ScBi2S4Cl (space group C2/m), I substituting for S (next to 1 Bi and 2 Sc), 1 in 12 | HSE | calculated widest gap near the Fermi level: 2.038 eV | calculated gap between filled and empty levels: 0.000 eV
zincblende lithium chloride, Zn_Li defect, 1 in 27 | MACE-MPA-0 (machine-learned potential) | substitution energy: 2.29 eV
intermetallic PdAg15 (space group P-6m2, No. 187) | r²SCAN | lattice constant a: 5.788 Å | lattice constant c: 9.487 Å
InAlP2 (space group I-42d), (110) surface, 4.0 Å film | HSE | calculated band gap: 2.80 eV; vs lab value: Al0.5In0.5P (alloy, F-43m): smallest direct gap 2.69 eV (film, 5 K)
(110) intermetallic NbMo3 surface (space group Fm-3m, No. 225), 8.9 Å film | HSE12s (remark: doubtful) | density of states within about 0.2 eV of the Fermi level: 0.615 states/eV per atom
O4SbSc (space group C2/c, No. 15), neutral V_O defect (next to 2 Sb and 1 Sc), 24-atom cell | r²SCAN | mean outward shift of the defect site's first shell of neighbours: 0.018 Å | largest shift of a host atom: 0.397 Å
AgPS4Zn (space group I-4, No. 82) | sX-LDA | calculated band gap: 3.19 eV; vs lab value: AgPS4Zn (Pna21): band gap 2.76 eV (powder, optical gap)
KCaCl3 (space group Cmcm), neutral Ca vacancy, 30-atom cell | r²SCAN (remark: doubtful: the cell, or its vacuum, may be too small for this result) | largest spin moment on one atom: 0.444 μB